DFT (LDA) run on MnFeGaAs (P21), +2.25% biaxial strain in the (010) plane finished: volume = 12.6 A^3/atom
DFT (LDA) run on BaMnS3 (barium manganese sulfide) (P6_3/mmc, #194) (remark: doubtful) finished: DOS within ~0.2 eV of EF = 0.213 states/eV per atom, spin polarization around the Fermi energy = -21.83 %
rev-vdW-DF2 run on Sn2SbS2I3 (Cmcm, #63), under biaxial strain of +3% in the (010) plane finished: largest S–ligand distance in the first coordination shell = 2.902 Å, perpendicular strain ε⊥ along the (010) normal = -2.320 %
DFT (r2SCAN) run on CaZn3O4 (calcium zinc oxide) (Amm2, #38), under biaxial strain of +1% in the (010) plane finished: average electron effective mass = 0.26 m0
BLYP run on ZrMoTi2Si4 (Pmmm) (remark: doubtful: it includes the strain energy of another functional's geometry) finished: formation energy from the elements = -0.14 eV atom⁻¹
PBE0@PBE run on Rb2GeSe3 (C2/m, #12), -2.4% [001] uniaxial strain finished: theoretical energy band gap = 3.13 eV
DFT (PBE) run on intermetallic VRu (Pm-3m, #221), cell parameters taken from VFe finished: DOS within ~0.2 eV of EF = 1.332 states/eV per atom, mean Fermi velocity ⟨vF⟩ = 3.606 10⁵ m/s
EAM (force field) run on L12 Fe3Pt (Pm-3m) finished: B0 = 159 GPa
DFT (r2SCAN) run on Co2NiAs2O8 (P2_1/c, #14) finished: net magnetization = 0.00 μB per atom
rev-vdW-DF2 run on Zr2S3Se (P3m1), on the lattice of Sn2S3Se finished: direction-averaged hole mass mh (harmonic mean) = 0.316 m0
DFT (r2SCAN) run on 211 MAX phase Zr2AlC, +1% strain along the [0001] axis, no transverse cell relaxation finished: DOS within ~0.2 eV of EF = 0.313 states/eV per atom, energy difference ΔE with respect to the unstrained lattice = 1.271 meV per atom, applied uniaxial stress (σ > 0 for tension) = 2.330 GPa
SevenNet-l3i5 (machine-learned potential) run on cuprous chromite (CuCrO2) (R-3m, #166) (remark: not the ground state) finished: volume = 11.5 A^3/atom [experiment: volume = 10.91 Å³/atom (diffraction)]
PET-OMat-S (machine-learned potential) run on TaSi2C3 (P3m1, #156) finished: lowest zone-center optical phonon frequency (negative if imaginary) = 38.55 1/cm
DFT (PBE) run on intermetallic Tm3Co4Ga4 (Immm, #71) finished: volume = 16.6 A^3/atom
DFT (PBEsol) run on Zn8S5Se3 (P3m1, #156) finished: volume = 20.4 A^3/atom
SCAN run on GaAl4P5 (gallium aluminum phosphide) (Imm2, #44), 1.5 GPa finished: theoretical minimum direct energy gap = 1.896 eV
DFT (PBEsol) run on AlBAs2 (Cm, #8), under biaxial strain of +0.5% in the (001) plane finished: DOS within ~0.4 eV of EF = 0.158 states/eV per atom, energy difference ΔE with respect to the unstrained lattice = 0.366 meV per atom, mean in-plane stress σ∥ (positive = tensile) = 0.565 GPa
r2SCAN+rVV10 run on Mg3SSeTe (P3m1, #156), +1% [11-20] uniaxial strain finished: average electron effective mass = 0.23 m0
DFT (r2SCAN) run on WTa5Cr2N8 (tungsten tantalum chromium nitride) (C2/m, #12), FM state finished: net magnetization = 0.21 μB per atom
DFT (PBE) run on CdHgS2 (cadmium mercury sulfide) (Pmm2, #25), under biaxial strain of -1% in the (100) plane finished: volume = 26.3 A^3/atom
r2SCAN+D3(BJ) run on Zn3Bi2S2Cl8 (C2/m, #12) finished: direction-averaged hole mass mh (harmonic mean) = 1.559 m0
DFT (PBEsol) run on HfCo6Ge3Si3 (P-6m2, #187), -0.75% [11-20] uniaxial strain finished: c-axis lattice parameter = 7.642 Å, density = 8.717 g cm⁻³, mean NN distance = 2.392 Å, smallest first-neighbour distance of cobalt = 2.353 Å, largest Co–ligand distance in the first coordination shell = 2.559 Å, ⟨ε⊥⟩ = 0.166 %
SevenNet-0 (machine-learned potential) run on Al4HfZrC5 (aluminum hafnium zirconium carbide) (R3m, #160) finished: elastic constant C44 = 94.47 GPa, ν_VRH = 0.248, longitudinal wave speed cL in a polycrystal = 7.481 km s⁻¹, transverse elastic wave velocity in the polycrystal = 4.330 km s⁻¹, Debye temperature derived from elastic moduli = 624.1 K
PBE+D3(BJ) run on AgH4SbO4 (P2/m, #10) finished: density = 4.561 g cm⁻³, mean NN distance = 1.259 Å, a-axis length = 4.534 Å, cell length b = 3.676 Å, c-axis lattice parameter = 6.502 Å, β (conventional cell) = 90.63 deg
DFT (r2SCAN) run on TiZrO4 (Cmmm) (remark: doubtful: it includes the strain energy of another functional's geometry) finished: energy relative to the R-3m phase = -119.5 meV per atom
DFT (PBE) run on CuGaW2O8 (copper gallium tungsten oxide) (P2, #3), under biaxial strain of -1.5% in the (001) plane finished: volume = 10.9 A^3/atom
SevenNet-0 (machine-learned potential) run on W3MoGeSi7 (I4mm, #107), under biaxial strain of +3% in the (110) plane finished: volume = 14.2 A^3/atom
DFT (PBE) run on Na4Sb3Br3 (Cm, #8) finished: DOS within ~0.2 eV of EF = 0.288 states/eV per atom
DFT (PBE) run on intermetallic WMoCo2Al4 (Pmm2, #25), under biaxial strain of +0.5% in the (001) plane (remark: not the ground state) finished: net magnetization = 0.15 μB per atom
DFT (PBEsol) run on BiPbP12 (P-1) (remark: doubtful) finished: cell length b = 6.977 Å
PET-MAD-S 1.6 (machine-learned potential) run on NaY2ScS4 (sodium yttrium scandium sulfide) (C2/m, #12), -1.5% [010] uniaxial strain finished: energy difference ΔE with respect to the unstrained lattice = 1.276 meV per atom, applied uniaxial stress (σ > 0 for tension) = -1.371 GPa
DFT (PBEsol) run on Li2Cr3SeO8 (R-3m, #166), cell parameters taken from Li2Cr3TeO8 finished: mean NN distance = 1.994 Å, mean distance d_avg of the 6 nearest atoms from the Se site = 2.039 Å